| formula | symmetry | system | theory | result | measured |
|---|---|---|---|---|---|
| triclinic Sr2YF7 (strontium yttrium fluoride) | P1 | - | r²SCAN | calculated min. direct gap 7.29 eV | - |
| Ag2NbSbO6 | C2 | - | HSE06 | calculated min. direct gap 2.55 eV | - |
| monoclinic Sc3ZrO6 (scandium zirconium oxide) | P21/m | (100) slab | r²SCAN | surface formation energy 1.54 J/m2 | - |
| triclinic Bi4O7 (bismuth oxide) | P-1 | - | r²SCAN | V/N 15.6 A^3/atom | volume 15.47 Å³/atom (diffraction) |
| monoclinic LaCu3O6 (lanthanum copper oxide) | P21/m | - | r²SCAN | mass density 5.85 g/cc; cohesion energy 4.67 eV/atom | - |
| monoclinic CaRuInGe2 (calcium ruthenium indium germanide) | C2/m | - | r²SCAN | mass density 6.42 g/cc; decomposition energy ΔEd (compound minus competing phases) 71 meV per atom; cohesion energy 4.13 eV/atom; Fermi-level density of states 0.34 per eV per atom | - |
| orthorhombic Rb3SbTe4 | Cmc21 | - | G0W0 with spin-orbit coupling | calculated band gap 1.77 eV | - |
| CaCo3B2 | P6/mmm | - | r²SCAN | bulk modulus K 200 GPa | - |
| orthorhombic Cu2TiO5 (copper titanium oxide) | Cmcm | - | r²SCAN+U | mass density 4.87 g/cc; decomposition energy ΔEd (compound minus competing phases) 178 meV per atom | - |
| tetragonal Ag3Cl2F | I4/mmm | - | r²SCAN | magnetic moment per atom 0.00 Bohr magnetons per atom | - |
| rhombohedral MnAs (manganese arsenide) | R-3m | - | r²SCAN | bulk modulus K 68 GPa | MnAs (P63/mmc): bulk modulus 28.8 GPa (single crystal, Reuss value from compliances measured by Dörfler and Bärner) |
| hexagonal dinickel phosphide | - | - | r²SCAN+rVV10 | mass density 7.61 g/cc; cohesion energy 4.96 eV/atom; Fermi-level density of states 0.63 per eV per atom | density 7.33 g/cm³ (hexagonal) |